DFT results

PBEsol gives Br3Cl3Cs2Ge2 (Cm, No. 8) (remark: doubtful: the gap is so narrow that the bands may be inverted) a hole eff. mass (directional harmonic avg.) of 0.030 m0. r²SCAN+rVV10 gives Cs2I6PbSn (P4/mmm, No. 123) a volume of 48.4 Å³ per atom. When LaO4Ta (Cmc21) is measured, the volume is 13.61 Å³/atom (diffraction). LDA gives LaO4Ta (P-4m2, No. 115) a volume of 12.0 Å³ per atom. RPBE+D3 predicts that collinsite (Ca2H4MgO10P2) has an electron effective mass of 0.49 m0. PET-OMat-S (machine-learned potential) gives MgO2Zn (Pm, No. 6) (-1% (001) biaxial strain) a volume of 9.8 Å³ per atom. CHGNet 0.3.0 (machine-learned potential) predicts that Al5GaAs4Sb2 (P1) (+1% biaxial strain in the (100) plane) has a volume of 25.6 Å³ per atom. PBE+U predicts that Ba4Cr3O10 (I4/mmm) has a net magnetic moment μ of 0.35 Bohr magnetons per atom. In the lab, O2Sn (Pbcn) shows a band gap of 3.74 eV (film, optical transmission). GW (G0W0 from PBE) gives α-PbO2-type O2Sn a computed electronic band gap of 1.98 eV.